crystal	symmetry	case	functional	remark	result	experiment
NiCoO2	R-3m	Bi on the Co site, 1 of 7 replaced	PBEsol	-	a 2.896 Å; cell parameter along the c axis 16.80 Å; average distance from the impurity site to the 6 nearest atoms 2.223 Å; relative change in volume per atom 9.248 %	-
CdBiO2Cl	-	neutral Bi vacancy in a sheet, 20-atom supercell	PBEsol	doubtful	E_vac − E_VBM 6.35 eV	-
WMoS4	C2/m	freestanding sheet, 2 layers thick	PBE+D3(BJ)	-	calculated VBM–CBM gap 1.25 eV	WMoS4 (alloy, P63/mmc): band gap = 2.2 eV (1 layer, 300 K, scanning tunnelling spectroscopy)
InGa3N4	P3m1	neutral In vacancy, 32-atom supercell	HSEsol	doubtful	calculated largest spacing between adjacent energy levels near the Fermi level 0.722 eV; net μ_spin per cell 3 Bohr magnetons	InGa3N4 (alloy, P63mc): band gap = 2.55 eV (film, 105 nm, 295 K, optical transmission)
Ga8Se5S3	P3m1	-	PBE+D3(BJ)	-	a 3.706 Å; cell parameter along the c axis 31.37 Å	-
W4S3Te5	Pm	Ta on the W site (site 3 of 4), 12.5% Ta doping	r2SCAN+D3(BJ)	-	mean density of states in a window of roughly ±0.4 eV centred on E_F 0.293 states/eV per atom	-
InScO3	R3c	-	MACE-MPA-0 (machine-learned potential)	-	average volume per atom 12.6 Å^3/atom	-
GaVC2(11-20) surface	R3m	d_slab = 8.2 Å	PBEsol	-	conduction band minimum below the vacuum level 3.99 eV	-